SrCa7Mn8O21 [P1] was studied in r2SCAN+U, where its calculated band gap equals 0.00 eV.

V2GaGe2 [Cmce] was studied in r2SCAN, where its mean Bader basin volume (V) equals 10.9 Å³, its mean Bader basin volume (Ga) equals 16.0 Å³ and its mean Bader basin volume (Ge) equals 18.5 Å³.

orthorhombic FeCr2 [No. 69] was studied in r2SCAN (remark: elastically unstable), where its elastic constant (C44) equals -12.9 GPa, its elastic constant (C55) equals 117 GPa and its elastic constant (C66) equals 91.5 GPa.

monoclinic Mn2Ca3Si4O14 [No. 15] was studied in r2SCAN+U, where its gap slope with pressure equals 8.0 meV/GPa, its calculated gap slope with log volume equals -0.78 eV, its calculated least direct gap slope with log volume equals -0.65 eV, its log moment slope with log volume equals 0.09 and its hydrostatic bulk modulus equals 97.0 GPa.

Within HSE06, Co2MnTi3(PO4)6 [P1] is found to have a calculated least direct gap of 2.16 eV.

Within r2SCAN+rVV10, tetragonal EuRbBr3 [No. 140] is found to have a magnetisation of 0.43 T.

tetragonal Rh2SrBaGe2 [No. 99] was studied in r2SCAN+rVV10, where its quadrupole coupling size (Sr) equals 31.0 MHz, its highest NQR line (Sr) equals 5.17 MHz, its field gradient Vzz (Rh) equals 1.26 ×10²¹ V/m² and its field gradient's asymmetry (Rh) equals 0.23.

Within r2SCAN+U, KMo2(P2O7)2 [P-1] is found to have a volume of 13.5 Å³ per atom.

Within r2SCAN, orthorhombic CoPr3Ge2 [No. 62] is found to have a volume of 25.3 Å³ per atom.

Within r2SCAN+rVV10, monoclinic C18H12CoN2S2 [No. 14] is found to have a volume of 9.7 Å³ per atom. In experiments on it, the volume is 10.17 Å³/atom (245 K, diffraction).

Ca2Pt2In3Ge [Cm] was studied in r2SCAN (remark: metallic, and in good metals electrons carry most of the heat), where its bulk over shear modulus equals 2.01, its longitudinal sound speed equals 3.91 km/s, its transverse sound speed equals 2.14 km/s, its mean sound speed equals 2.38 km/s, its Debye temperature equals 255 K and its minimum lattice thermal conductivity equals 0.59 W/(m K).

Within r2SCAN, monoclinic Ga5Zn2 [No. 15] is found to have a unscreened plasma energy of free electrons of 9.28 eV, a least unscreened plasma energy over polarisations of 7.93 eV, a lowest plasmon of 13.53 eV, a plasmonic quality −ε1/ε2 at 633 nm of 1.2, a sunlight absorbed by an opaque piece of 14 % and a daylight through a 10 nm film of 10 %.

MoO2-type TcO2 was studied in HSE06, where its calculated least direct gap equals 1.83 eV.

Within r2SCAN, tetragonal SnTi2Mg [No. 123] is found to have a states at Fermi level with spin-orbit coupling of 0.61 per eV per atom.

Within r2SCAN, monoclinic NaBiSe2O8 [No. 12] is found to have an energy above hull of 23 meV/atom, a cohesive energy of 3.66 eV/atom, a density of 4.61 g/cm³ and a formation energy with spin-orbit coupling of -1.015 eV/atom.

Within HSE06, hexagonal Ba4Ge3S9Cl2 [No. 173] is found to have a calculated least direct gap of 3.82 eV and a calculated band gap with spin-orbit coupling of 3.77 eV. When Ba4Ge3S9Cl2 (P63) is measured, the band gap is 2.91 eV (hexagonal).